In4GaAlN6 [P3m1] by HSE06@PBE → calculated band gap 1.35 eV
PbSnSTe [C2/m] by HSE06 → calculated band gap 0.50 eV
GaAl$_4$Sb$_5$ [Imm2] by HSE06@PBE → calculated band gap 1.52 eV; vs observed: Al0.8Ga0.2Sb (alloy, F-43m): band gap 1.49 eV (300 K, cast ingot, p-type 8.6e17 to 2.8e18 cm-3, optical)
CaTl$_2$Si$_2$ [P4mm] by LDA → calculated band gap 0.00 eV
BiSbS$_3$, two-dimensional structure, fixed BiSbSe$_3$ cell by HSE06 → calculated band gap 1.11 eV
TaCd$_3$ [Pm-3m], (001) plane strained biaxially by +1% by PBE → calculated band gap 0.00 eV
MgCoGeO$_4$ [Imma], (010) plane strained biaxially by +1% by HSE06 → calculated band gap 3.26 eV
brownmillerite Sr$_2$In$_2$O$_5$ [Ima2], uniaxially strained by -0.8% along [100] by r²SCAN → calculated band gap 1.48 eV
Pb2SeSO6 [Pm] by optB86b-vdW → calculated band gap 3.04 eV
Ga$_3$AlN$_4$ [Pm], (001) plane strained biaxially by -3% by PBE0@PBE → calculated band gap 4.37 eV; vs observed: Al0.25Ga0.75N (alloy): optical gap 4.2 eV (film, nanostructure, 10 K, approximate absorption edge, waveguide layer in GaN quantum dot heterostructure, photoluminescence excitation)
Sr3MgNb2O9 [P-3m1], on the lattice of Ba3MgNb2O9 by r²SCAN → calculated band gap 3.21 eV
CdMgBr$_4$, two-dimensional structure by HSE06 → calculated band gap 4.61 eV
Sc$_8$Se$_3$Te [P3m1] by PBE+D3(BJ) → calculated band gap 0.00 eV
W$_4$Se$_7$Te [P3m1] by HSE06@PBE → calculated band gap 1.10 eV
Ba$_2$SiN$_2$Cl$_2$ [C2/m] by HSE06 → calculated band gap 3.87 eV
B3 zinc monoxide, +3% [111] uniaxial strain, lateral dimensions fixed by WC → calculated band gap 0.53 eV; vs observed: unstrained ZnO (zinc blende, F-43m): band gap 3.27 eV
MgZnTe$_2$ [P3m1] by PBEsol → calculated band gap 1.26 eV
lanthanum yttriate [P3m1] by HSE03 → calculated band gap 5.35 eV
rutile-type calcium dibromide, uniaxially strained by +2% along [110] by GW (G₀W₀@PBE) → calculated band gap 6.76 eV
PdAgCuSb [P3m1] by LAK → calculated band gap 0.00 eV
yttrium monochloride, two-dimensional structure, biaxial strain ε$_∥$ = +1.2% by PBEsol → calculated band gap 0.00 eV
tin(IV) oxide [Fddd] by PBEsol+D3 → calculated band gap 2.03 eV; vs observed: SnO2 (tetragonal): band gap 3.6 eV (bulk value)
Hf$_2$ZrSiO$_8$ [Pm] by HSE06 → calculated band gap 5.64 eV
α-LiFeO2-type lithium indate, at p = 5 GPa by rSCAN → calculated band gap 2.73 eV; vs observed: LiInO2 (I41/amd): optical gap 4.0 eV (from a Tauc plot, at an unstated temperature, by diffuse reflectance, on a powder)
CSi$_3$ [P-4m2], +4.5% shear, axes [100] and [001] by r²SCAN → calculated band gap 0.00 eV
GeSi$_5$ [C2/m], +2% [010] uniaxial strain, lateral dimensions fixed by HSE06 → calculated band gap 1.03 eV
AlB3As4 [P-43m] by HSE06@PBE → calculated band gap 1.57 eV
AlSn [P63/mmc] by PBE → calculated band gap 0.00 eV
TiSiC$_2$ [P3m1], fixed HfSiC$_2$ cell by HSE06 → calculated band gap 1.69 eV
Ga$_3$PAs$_2$ [P3m1], (0001) plane strained biaxially by +1% by PBE0@PBE → calculated band gap 1.79 eV
AsSbSTe$_2$ [R3m], at p = 4 GPa by r²SCAN+rVV10 → calculated band gap 0.33 eV
Cs2PbSnCl6 [P4/m] by PBE0@PBE → calculated band gap 2.77 eV